Simulation summary

Calculations on Ga3Al2Bi3Sb2 [C2] with PET-OMat-S (machine-learned potential) yield an atomic volume of 32.2 Å³/atom. Calculations on Hf4PtRh [P4/mmm] with PBEsol yield an atomic volume of 18.5 Å³/atom. With LDA, we obtain for BaS2 [Immm] an atomic volume of 28.3 Å³/atom. When BaS2 (C2/c) is measured, the volume is 29.04 Å³/atom (diffraction). Calculations on ordered Zn0.25Hg0.75Se [Amm2] with LDA yield an atomic volume of 27.9 Å³/atom. Calculations on LiSH [Ama2] with MACE-MPA-0 (machine-learned potential) yield an atomic volume of 15.9 Å³/atom. As measured, it has a volume of 15.90 Å³/atom (diffraction). With LAK, we obtain for NbMoCo2 [Cmmm] an atomic volume of 13.8 Å³/atom. With BLYP, we obtain for MgHfIrZn [F-43m] an atomic volume of 17.2 Å³/atom. With r2SCAN, we obtain for Co3Ge [I4/mmm] (remark: doubtful) an atomic volume of 11.2 Å³/atom.